[r²SCAN] Mg₄GeSiO₈ in I4̄, No. 82, V_O× center (next to 1 Si), 28-atom cell: theoretical largest E_g near the Fermi energy = 3.088 eV, theoretical E_gap (HOMO-LUMO) = 3.088 eV
[PBE+D3] AlGa₄In₃P₈ in Pm, No. 6: theoretical largest E_g near the Fermi energy = 0.969 eV, theoretical E_gap (HOMO-LUMO) = 0.969 eV
[GGA-PBEsol] ordered ZnS₀.₅Se₀.₅ in P3m1, No. 156, V_Zn× center (site 4 of 6), 48-atom cell: theoretical largest E_g near the Fermi energy = 1.450 eV, theoretical E_gap (HOMO-LUMO) = 0.000 eV
[GGA-PBEsol] CdBa₃F₈ in Pm, No. 6, V_Ba× center (site 1 of 3), 24-atom cell: theoretical largest E_g near the Fermi energy = 5.013 eV, theoretical E_gap (HOMO-LUMO) = 0.000 eV
[rev-vdW-DF2] BN in P-6m2, C substituting for N (site 1 of 2), 7.14% C: theoretical largest E_g near the Fermi energy = 3.181 eV, theoretical E_gap (HOMO-LUMO) = 0.000 eV [lab value: undoped BN (P-6m2): optical gap 6.04 eV (deep-UV cryogenic micro-photoluminescence of the exciton)]
[HSE06@PBE] Al₂InSb₃ in P3m1, No. 156, In_Al× center (site 2 of 2), 24-atom cell: theoretical largest E_g near the Fermi energy = 1.057 eV, theoretical E_gap (HOMO-LUMO) = 1.057 eV
[LDA] GaScGeSiO₇ in P1, No. 1: theoretical largest E_g near the Fermi energy = 3.879 eV, theoretical E_gap (HOMO-LUMO) = 3.879 eV
[revPBE] Al₂Ga₂GeO₈ in Cm, No. 8: theoretical largest E_g near the Fermi energy = 2.740 eV, theoretical E_gap (HOMO-LUMO) = 2.740 eV
[GGA-PBE] BeLaSbO in P4/nmm, No. 129, Beᵢ× center, 32-atom cell: theoretical largest E_g near the Fermi energy = 0.494 eV, theoretical E_gap (HOMO-LUMO) = 0.494 eV
[PBE+D3] Al₃GaP₂As₂ in Pm, No. 6, P_Al× center (site 3 of 3), 32-atom cell: theoretical largest E_g near the Fermi energy = 0.662 eV, theoretical E_gap (HOMO-LUMO) = 0.232 eV
[GGA-PBEsol] Zn₃SSeTe in P3m1, No. 156, Te_Se× center, 24-atom cell: theoretical largest E_g near the Fermi energy = 0.433 eV, theoretical E_gap (HOMO-LUMO) = 0.433 eV
[HSE06] ordered Al₀.₅Ga₀.₅N in P3m1, No. 156: theoretical largest E_g near the Fermi energy = 4.228 eV, theoretical E_gap (HOMO-LUMO) = 4.228 eV
[vdW-DF2] Pb₃Mg₃S₅Se in P3m1, No. 156, Ga_Pb center (site 3 of 3), 1 in 12 (remark: doubtful: the moment doesn't fit the electron count, so bands are partly filled on this k-mesh): theoretical largest E_g near the Fermi energy = 0.553 eV, theoretical E_gap (HOMO-LUMO) = 0.000 eV
[GGA-PBE] cubic strontium hafnate in Pm3̄m, No. 221, V_Sr× center, 40-atom cell: theoretical largest E_g near the Fermi energy = 4.001 eV, theoretical E_gap (HOMO-LUMO) = 0.000 eV [lab value: undoped SrHfO3 (cubic perovskite, Pm-3m): band gap 6.1 eV]
[MS2] ordered GaP₀.₂As₀.₈ in Cm, No. 8, V_As× center (site 4 of 4), 30-atom cell: theoretical largest E_g near the Fermi energy = 0.642 eV, theoretical E_gap (HOMO-LUMO) = 0.000 eV [lab value: GaP0.2As0.8 (alloy, F-43m): band gap 1.67 eV (polycrystal, 1e+17 carriers per cm³, 300 K, direct, electroreflectance)]
[GGA-PBE] Al₃BAs₄ in R3m, No. 160: theoretical largest E_g near the Fermi energy = 0.347 eV, theoretical E_gap (HOMO-LUMO) = 0.347 eV